Simulation summary

At the MEAM (force field) level, MnCo3 (P-6m2) shows a V/N of 11.3 Å3/atom.
At the PBE level, CoFe (Cmmm) (ε_biax = -3% in the (001) plane) shows a V/N of 11.0 Å3/atom. Experiment gives unstrained CoFe (Pm-3m) a volume of 11.66 Å³/atom (diffraction).
According to PET-MAD-S 1.6 (machine-learned potential), TaHfW2N4 (Pmm2) (Pmm2-ordered, unlike-pair fraction 67%) has a V/N of 10.6 Å3/atom.
At the PET-OMat-S+D3(BJ) (machine-learned potential) level, rock-salt CsF shows a V/N of 27.7 Å3/atom. In the lab, it shows a volume of 27.11 Å³/atom (diffraction).
According to r²SCAN, TaNbCN (P4/mmm) has a V/N of 10.9 Å3/atom.
At the PBEsol level, CrNbO4 (I-4m2) (ε_biax = +1% in the (001) plane) shows a V/N of 11.9 Å3/atom.
At the PET-OMAD-S (machine-learned potential) level, L12 Pd3Sn (Pm-3m) shows a V/N of 15.7 Å3/atom. Measurements on Pd3Sn (Pm-3m) find a volume of 15.61 Å³/atom (diffraction).
At the LAK level, ordered Sn0.125Si0.875 (Pm) shows a V/N of 22.2 Å3/atom.